Computed values

Within PBE, ordered In0.5Ga1.5O3 (Cm) (-3% (010) biaxial strain) is found to have an a-axis lattice constant of 12.41 Å, a b of 3.238 Å, a lattice parameter c of 5.823 Å, a crystallographic density Dx of 6.112 g/cm³, an average nearest-neighbor distance ⟨dNN⟩ of 1.887 Å and a shortest center-to-vertex distance in the Ga coordination polyhedron of 1.825 Å.

W4NS (I-4m2) (in the unit cell of W4CS) was studied in PBE, where its average nearest-neighbor distance ⟨dNN⟩ equals 2.233 Å and its ⟨dNN⟩ (N site, 6-fold coordination) equals 2.258 Å.

Zn3SSeTe (P3m1) was studied in PBE, where its calculated Eg^dir equals 0.337 eV.

CdCl2 (R-3m) (+2% biaxial strain in the (0001) plane) was studied in PBE+D3(BJ), where its strain along the (0001) plane normal equals -1.998 %.

Within PBEsol, GeSi2N4 (P21/m) (+1.6% uniaxial strain along [010]) is found to have an a-axis lattice constant of 7.715 Å, a b of 3.012 Å, a lattice parameter c of 7.746 Å, a crystallographic density Dx of 3.921 g/cm³, an average nearest-neighbor distance ⟨dNN⟩ of 1.752 Å and a shortest center-to-vertex distance in the N coordination polyhedron of 1.731 Å.

Within MACE-MPA-0 (machine-learned potential), Li2TaPO6 (R3) (remark: without LO-TO splitting) is found to have a highest-frequency Γ mode without LO–TO splitting of 863 1/cm.

Within MACE-MPA-0 (machine-learned potential), Ga5ScN6 (R3) is found to have a compression modulus of 149 GPa.

hcp zirconium (-1.2% (0001) biaxial strain) was studied in ADP (force field), where its atomic volume equals 22.9 Å³ per atom. Experimentally, unstrained Zr (P63/mmc) has a volume of 23.28 Å³/atom (diffraction).

Within rev-vdW-DF2, 1T-palladium diselenide (P-3m1) is found to have a N(E) within ~0.2 eV of EF of 0.422 states/eV per atom, an average vF of 5.662 10⁵ m/s, a direction-averaged Drude plasma frequency of 5.049 eV, a basal-plane Drude plasma energy ħω_p of 5.231 eV, a c-axis unscreened plasma energy of 4.663 eV and an orientationally averaged ρλ figure of merit of 13.63 10⁻¹⁶ Ω m².

Co2NiAg (Pmm2) was studied in LDA (remark: doubtful: it includes the strain energy of another functional's geometry), where its formation energy per atom equals 0.33 eV per atom.

L12 scandium trialuminide was studied in LDA, where its Poisson's ratio from the Hill-averaged bulk and shear moduli equals 0.174, its polycrystalline longitudinal elastic wave velocity vl equals 7.847 km s⁻¹, its polycrystalline transverse sound velocity equals 4.929 km s⁻¹ and its ΘD (elastic) equals 636.6 K. As measured, it has a Poisson's ratio of 0.201.

Within PBEsol, Ba3ZrTi2O9 (P4/mmm) (shear strain of +1.5% between the [110] and [001] directions) is found to have a calculated bandgap of 1.78 eV.

Within PET-MAD-S 1.6 (machine-learned potential), dhcp Al (P63/mmc) (started as P63/mmc) is found to have an atomic volume of 16.0 Å³ per atom. As measured, Al (Fm-3m) has a volume of 16.41 Å³/atom (diffraction).

Within PBE, PbSi3C2Ge2 (P3m1) is found to have an atomic volume of 16.8 Å³ per atom.

In2GaSb3 (Cc) (-0.5% (010) biaxial strain) was studied in r2SCAN, where its energy relative to the unstrained structure equals 0.518 meV per atom and its mean in-plane stress σ∥ (positive = tensile) equals -0.478 GPa.

Within PET-OMat-S+D3(BJ) (machine-learned potential), pyrochlore Ir2Pb2O7 (+2% (111) biaxial strain) is found to have an energy relative to the unstrained structure of 10.04 meV per atom and a mean in-plane stress σ∥ (positive = tensile) of 6.158 GPa.

rock-salt europium monotelluride was studied in PBEsol, where its total magnetic moment per atom equals 3.50 Bohr magnetons per atom.

Within PBE, gallium monophosphide (GaP) (P63mc) (P = 10 GPa) is found to have a frequency of the lowest Γ-point optical mode (negative values denote imaginary frequencies) of 64.47 1/cm and a mean electronic dielectric constant ε∞ of 9.823. Experimentally, GaP (F-43m) at ambient pressure has an electronic permittivity of 9.11.

Within PBEsol, aluminum orthotantalate (AlTaO4) (C2/m) (-1.2% (001) biaxial strain) is found to have a hole effective mass (harmonic mean over directions) of 2.453 mₑ and a mean in-plane stress σ∥ (positive = tensile) of -5.040 GPa.

Within PBE+D4, calcium difluoride (CaF2) (Pmc21) is found to have an atomic volume of 14.7 Å³ per atom. In the lab, CaF2 (Fm-3m) shows a volume of 13.59 Å³/atom (diffraction).

MnFe2 (C2/m) was studied in PBEsol (remark: doubtful), where its atomic volume equals 10.4 Å³ per atom.

Cu4In7Sb (R3m) was studied in PBE, where its atomic volume equals 22.1 Å³ per atom.

Within PBE, TiTaSiGe (Pmmm) is found to have an atomic volume of 15.9 Å³ per atom.

HfTiI8 (P2) (-1% uniaxial strain along [100]) was studied in PBE, where its calculated bandgap equals 1.01 eV.